Calculated properties

formula	space group	system	functional	result	experiment
InBiSi₂O₇	C2	-	GW (G0W0 from r2SCAN)	computed band gap 5.16 eV	-
Ge₄H₆Cl₁₀Si₄	P1̄	-	r2SCAN+D3(BJ)	atomic volume 22.9 Å3/atom	-
PdRuF₆ (palladium ruthenium fluoride)	P3	-	PBEsol	formation enthalpy -1.46 eV per atom	-
B₃N₂As	R32	-1.5% (0001) biaxial strain	r2SCAN+rVV10	atomic volume 13.0 Å3/atom	-
bcc elemental iron	Im3̄m	(110)-plane biaxial strain: +3%, cell clamped out of plane	PBEsol+SOC	density of electronic states g(E) within roughly 0.2 eV on either side of the Fermi level 0.963 states/eV per atom; largest on-site spin moment 2.210 Bohr magnetons; largest magnitude of the atomic orbital moment μ_L 0.049 Bohr magnetons	unstrained Fe (bcc, Im-3m): ordered moment 2.2 μB (for Fe, 0 K, neutron diffraction)
thorium oxide difluoride (ThOF₂)	Pmmn	-	HSE06	computed band gap 6.51 eV	-
MnFe₄Pd₂Ni intermetallic	P4/mmm	ε_[100] = +2.4%, uniaxial	PET-OMat-S (machine-learned potential)	strain energy per atom 5.851 meV/atom; uniaxial stress (+ tensile, − compressive) 5.944 GPa	-
dicobalt carbide (Co₂C)	Pbcn	-	HSEsol	atomic volume 8.4 Å3/atom	Co2C (Pnnm): volume 9.38 Å³/atom (diffraction)
Al₆PAs₅	R3	-	HSE06	bulk modulus K 79 GPa	-
SnGeO₄	-	two-dimensional structure	PBEsol	electron affinity 5.48 eV	-
AuInGeSe₂S₂	C2	ε_[100] = -0.8%, uniaxial	mTASK	electron band mass 0.22 m0	-
21H-SiC	P3m1	+2% biaxial strain in the (0001) plane, other dimensions held	HSE06	mean distance to the closest neighbouring atom 1.895 angstrom; shortest center-to-vertex distance in the C coordination polyhedron 1.893 angstrom; longest C–X distance (X = first-shell neighbor) 1.914 angstrom	-